Computed values

According to DFT (r2SCAN), Cd1 In4 Se8 Zn1 (C2) (-1% [001] uniaxial strain) has a cell volume per atom of 28 Å^3/atom. According to PET-OMat-S+D3(BJ) (machine-learned potential), ordered Ga₀.₈Al₀.₂N (Cm) has a cell volume per atom of 11 Å^3/atom. According to DFT (LDA), Ti₂O₃ (dititanium trioxide) (R-3c) has a cell volume per atom of 10 Å^3/atom. As measured, it has a volume of 10.44 Å³/atom (diffraction). According to MACE-MPA-0 (machine-learned potential), Li2BiNbO6 (R3) (-0.5% biaxial strain in the (0001) plane) has a cell volume per atom of 12 Å^3/atom. According to PBE+U, Mn2 O8 Rb3 V1 (P-3m1) has a cell volume per atom of 16 Å^3/atom. According to PBE+U, Na3Li5CrO6 (P63cm) has a cell volume per atom of 12 Å^3/atom. At the DFT (PBEsol) level, NiAs-type SnCu (P6₃/mmc) shows a cell volume per atom of 18 Å^3/atom. In the lab, SnCu (P63/mmc) shows a volume of 19.33 Å³/atom (diffraction). According to EAM (force field), Ag1 Ni1 Pt2 (R-3m) has a cell volume per atom of 14 Å^3/atom. At the MACE-MPA-0 (machine-learned potential) level, Al4 Ni1 (R-3m) shows a cell volume per atom of 15 Å^3/atom. At the SevenNet-0 (machine-learned potential) level, rock-salt hafnium(III) nitride (-2% [001] uniaxial strain) shows a cell volume per atom of 12 Å^3/atom. Experimentally, unstrained HfN (Fm-3m) has a volume of 11.53 Å³/atom (diffraction). At the DFT (PBE) level, La3 Nb1 O7 (Cmcm) (under biaxial strain of +3% in the (001) plane) shows a cell volume per atom of 16 Å^3/atom. Experiment gives unstrained La3 Nb1 O7 (Cmcm) a volume of 15.01 Å³/atom (diffraction). According to DFT (LDA), Sr2SnNbO6 (P4/mmm) has a cell volume per atom of 13 Å^3/atom. According to PET-OMAD-S+D3(BJ) (machine-learned potential), Ga5 In3 S2 Se6 (P3m1) (under biaxial strain of +2% in the (0001) plane) has a cell volume per atom of 25 Å^3/atom. At the PET-OMAD-S (machine-learned potential) level, Hf1 O8 Si2 Sn1 (Imm2) shows a cell volume per atom of 10 Å^3/atom. According to DFT (r2SCAN), Ba2 Cu3 O8 Y1 (P4/mmm) has a cell volume per atom of 12 Å^3/atom. At the PET-OMat-S (machine-learned potential) level, Ba1 Ca1 O6 Zr2 (Imm2) (-2.25% [100] uniaxial strain) shows a cell volume per atom of 14 Å^3/atom. According to PET-OMat-S (machine-learned potential), Co3 Li4 Ni1 O8 (R-3m) has a cell volume per atom of 8 Å^3/atom. At the DFT (PBEsol) level, Li₂SnF₆ (lithium hexafluorostannate) (P-31m) shows a cell volume per atom of 11 Å^3/atom. According to DFT (PBE), Ba1 O6 Ru2 Sn1 (Imm2) has a cell volume per atom of 13 Å^3/atom. At the DFT (PBEsol) level, PbZrO₃ (lead(II) zirconate) (P4mm) (under biaxial strain of +1% in the (001) plane) shows a cell volume per atom of 15 Å^3/atom. Experiment gives unstrained PbZrO3 (Pbam) a volume of 14.25 Å³/atom (300 K, diffraction). According to MACE-MPA-0 (machine-learned potential), orthorhombic calcium dibromide (under biaxial strain of +1.2% in the (100) plane) has a cell volume per atom of 35 Å^3/atom. In experiments on unstrained CaBr2 (Pnnm), the volume is 32.74 Å³/atom (diffraction). At the DFT (PBEsol) level, Cu3 La1 Pt2 (P6/mmm) (-0.8% [1-100] uniaxial strain) shows a cell volume per atom of 16 Å^3/atom. According to DFT (PBEsol), NaLiCu2Se2 (P4mm) (-1.5% uniaxial strain along [001]) has a cell volume per atom of 17 Å^3/atom. According to SevenNet-l3i5 (machine-learned potential), O3-NaCoO2 (R-3m) has a cell volume per atom of 10 Å^3/atom. At the PET-OMat-S (machine-learned potential) level, chalcopyrite LiInTe2 (I-42d) shows a cell volume per atom of 34 Å^3/atom. At the vdW-DF2 level, Ag3 Sb1 (P-6m2) (under biaxial strain of -2% in the (0001) plane) shows a cell volume per atom of 23 Å^3/atom. Measurements on unstrained Ag3 Sb1 (Pmm2) find a volume of 18.69 Å³/atom (diffraction). At the EAM (force field) level, Cu4Al3 (C2/m) (-1% biaxial strain in the (001) plane) shows a cell volume per atom of 13 Å^3/atom. According to PBE+U, F1 O6 Pb2 V2 (P1) has a cell volume per atom of 14 Å^3/atom. At the MACE-MPA-0 (machine-learned potential) level, ZrTa3WC5 (Cm) (+0.75% biaxial strain in the (010) plane) shows a cell volume per atom of 11 Å^3/atom. At the DFT (PBE) level, PbHfO3 (I4/m) shows a cell volume per atom of 18 Å^3/atom. In the lab, PbHfO3 (Pbam) shows a volume of 14.12 Å³/atom (diffraction). At the DFT (PBE) level, ordered Hf₀.₇₅Zr₀.₂₅O₂ (Cmmm) shows a cell volume per atom of 11 Å^3/atom. According to DFT (r2SCAN), Al1 Ge1 O8 Si1 Ta1 (I-4m2) (under biaxial strain of -0.5% in the (001) plane) has a cell volume per atom of 10 Å^3/atom.